Computed values

r2SCAN gives tetragonal Pd44Fe15B in No. 83 a largest atomic moment of 3.57 μB, a magnetisation of 0.89 T, a size of the spin polarisation at Fermi level of 40 % and a lead of parallel spins over the best other order of 20 meV per magnetic atom. r2SCAN predicts that the (010) face of orthorhombic LuHf2Pt3SnGeBi in No. 20 has a surface energy of 1.6 J/m2. r2SCAN gives beta-Ga2O3 in No. 12 a bulk modulus of 182 GPa. As measured, it has a bulk modulus of 185 GPa (β, Voigt average from measured single-crystal stiffnesses). r2SCAN gives tetragonal Sn4ZnPt9Sc5 in No. 82 a volume of 18 Å³/atom. HSE06 gives monoclinic Sc4Ni5Mg10O21 in No. 12 (remark: the magnetic order is undecided) a net magnetic moment of 0.1 μB/atom. r²SCAN+U gives monoclinic Mn3CaO6 in No. 14 a volume of 11 Å³/atom. Experimentally, Mn3CaO6 (P21/c) has a volume of 10.85 Å³/atom (diffraction). r²SCAN+U ΔSCF, scaled to measurement gives NaBa4Lu3H6O6 in R-3 an estimated energy of Ce³⁺'s lowest 4f-5d absorption of 2.39 eV. r2SCAN predicts that a neutral zirconium monovacancy in monoclinic Bi8Co7Zr8 in No. 6 (zirconium chemical potential at its upper limit) has a formation energy of 0.0 eV. r2SCAN predicts that monoclinic Th2NiS4 in No. 4 has a volume of 22 Å³/atom. r2SCAN gives orthorhombic Pt4RuNi5 in No. 65 a volume of 13 Å³/atom. r²SCAN+U gives hexagonal CePO4 in No. 180 a volume of 16 Å³/atom. When CePO4 (P21/c) is measured, the volume is 12.48 Å³/atom (diffraction). r2SCAN predicts that the (2-10) face of triclinic AuNa23Si12O36 in No. 1 (remark: may be polar) has a surface energy of 0.6 J/m2. r2SCAN predicts that the (301) surface of K2CdSnO4 in I-4 (remark: perhaps lowered by a distortion) has a surface energy of 0.7 J/m2. r²SCAN+rVV10 predicts that MoTeF12 in P21/m has a formation energy of -2.5 eV/atom. r2SCAN gives monoclinic NbAl2Mg2LiSi2O12 in No. 4 a bulk modulus of 62 GPa. r2SCAN gives trigonal In2TlMg3Ca3Si3SbAs2 in No. 157 an electronic permittivity by r2SCAN of 15.19. r2SCAN predicts that rhombohedral Ir13Co5Mn2 in No. 160 has a volume of 13 Å³/atom. r2SCAN predicts that the (02-21) face of trigonal Zn7CuLi24P4 in No. 156 has a surface energy of 0.6 J/m2. r2SCAN gives the (110) face of tetragonal MgB2O4 in No. 82 an ionization energy of 7.5 eV. r2SCAN predicts that the (101) surface of Ba2ZnO2Te in P4/mbm has a surface energy of 0.6 J/m2. HSE06 gives monoclinic Na3BO4 in No. 14 a formation energy of -1.7 eV/atom. HSE06 gives tetragonal LaPS4 in No. 142 a theoretical band gap of 3.5 eV. r2SCAN gives monoclinic SrSi4O9 in No. 12 a volume of 14 Å³/atom. r2SCAN gives Ni2GaSi3 in P42/mcm a net magnetic moment of 0.0 μB/atom. revTPSS predicts that LaAl3SiC4 in C2/m has a density of 4.42 g/cm³. r²SCAN+rVV10 predicts that rhombohedral In5KSb5 in No. 166 has a density of 4.99 g/cm³, an energy above competing phases of 54 meV/atom, a cohesive energy of 2.79 eV/atom and a states at Fermi level of 0.14 per eV per atom. r2SCAN predicts that the (112) surface of ZrGa2 in Imma has a surface energy of 1.3 J/m2. r2SCAN predicts that tetragonal ordered LiGa0.5Al0.5Si2As4 in No. 81 has a density of 3.95 g/cm³, an energy above competing phases of 17 meV/atom and a cohesive energy of 3.54 eV/atom. r2SCAN gives tetragonal Bi2Al6Co8Na in No. 123 a net magnetic moment of 0.0 μB/atom. r2SCAN predicts that Y2N in R-3m has a density of 5.02 g/cm³, an energy above competing phases of 78 meV/atom, a cohesive energy of 5.57 eV/atom and a states at Fermi level of 0.34 per eV per atom. HSE06 gives cubic WMg3N4 in No. 217 a theoretical least direct gap of 2.46 eV, a theoretical band gap with spin-orbit coupling of 2.41 eV, a density of 6.45 g/cm³ and an energy above competing phases of 82 meV/atom. derived from HSE06, and from the study of doping limits (r²SCAN+rVV10, against HSE06's band edges) predicts that orthorhombic InMg2NaTe4 in No. 31 has a span between the two doping limits of 0.87 eV.